{"compound": "B1 RbF", "system": "(001) face, slab thickness = 8.4 Å", "method": "PBEsol", "ionization potential [eV]": 5.77}
{"compound": "Li4Cl3Br", "space_group": "C2/m", "system": "(010) face, slab thickness = 5.5 Å", "method": "r2SCAN", "ionization potential [eV]": 6.45}
{"compound": "CdPbSeTe", "space_group": "P3m1", "system": "(11-20) face, slab thickness = 6.9 Å", "method": "HSEsol", "electron affinity [eV]": 3.26}
{"compound": "Cu3VSe4", "space_group": "P-43m", "system": "As substituting for Se, 25% As", "method": "r2SCAN", "computed widest gap near the Fermi level [eV]": 0.892, "computed gap between filled and empty levels [eV]": 0.000}
{"compound": "ScAlN2", "space_group": "Cm", "method": "PBE", "energy of formation [eV per atom]": -1.51}
{"compound": "α-MoO3", "space_group": "Pnma", "measured": "MoO3 (orthorhombic alpha-MoO3, Pnma): smallest direct gap = 3.2 eV (nanostructure, diffuse reflectance spectroscopy)", "method": "GLLB-SC", "computed smallest direct gap [eV]": 4.318}
{"compound": "wurtzite AlN", "space_group": "P63mc", "system": "(10-10) surface, 8.1 Å film", "method": "r2SCAN+D3(BJ)", "remark": "doubtful: it includes the strain energy of another functional's geometry", "surface energy [J/m²]": 2.66}
{"compound": "Co2Ag", "space_group": "I4/mmm", "system": "(110) face, slab thickness = 3.8 Å", "method": "PBEsol", "surface energy [J/m²]": 1.99}